spinel CdIn2Se4 by the Wannier-Mott model (on r2SCAN's masses and permittivity) -> Wannier-Mott exciton radius 63.3 Å, E_b (Wannier-Mott) 0.014 eV
CsClF (space group I4/mmm) by DFT-HSE06 -> calculated bandgap 4.97 eV
B2CRh2U (space group I4/mmm) by DFT-r2SCAN -> density ρ 10.73 g/cm^3, formation energy with respect to competing phases -21 meV atom⁻¹, E_coh 6.62 eV/atom, total density of states (TDOS) at E_F 0.27 per eV per atom
Cs2KLi3Sb2 (space group R3m), temperature: 300 by Boltzmann equation in PET-MAD, on a structure that the potential relaxed and DFT didn't -> mean lattice thermal conductivity κ_L at 300 K (BTE, machine learning potential) 0.65 W/m·K, phonon thermal conductivity in the direction of highest conductivity at 300 K from Boltzmann transport calculations with an ML potential 0.80 W/m·K, MLIP-BTE phonon thermal conductivity at 300 K, minimised over all directions 0.35 W/m·K, max/min LTC anisotropy at 300 K (MLIP-BTE) 2.28, average isotopically pure lattice thermal conductivity at 300 K (BTE, machine-learning potential) 0.69 W/m·K, average phonon linewidth-to-frequency ratio at 300 K from the Boltzmann transport equation with a machine-learned interatomic potential 6.4 %
LaRbSe2 (space group R-3m) by r2SCAN+rVV10 -> volume per atom 33.6 Å^3/atom; vs observed: volume = 33.60 Å³/atom (153 K, diffraction)
CsHg4P3 (space group P4/mmm) by DFT-r2SCAN -> calculated bandgap 0.00 eV
C5ErNb4 (space group R-3m) by anisotropic Eliashberg theory in PBEsol -> critical temperature within the anisotropic Migdal–Eliashberg formalism 10.4 K
L12 NbRu3 (space group Pm-3m) by linear response in PBEsol -> electron-phonon mass enhancement parameter λ 0.75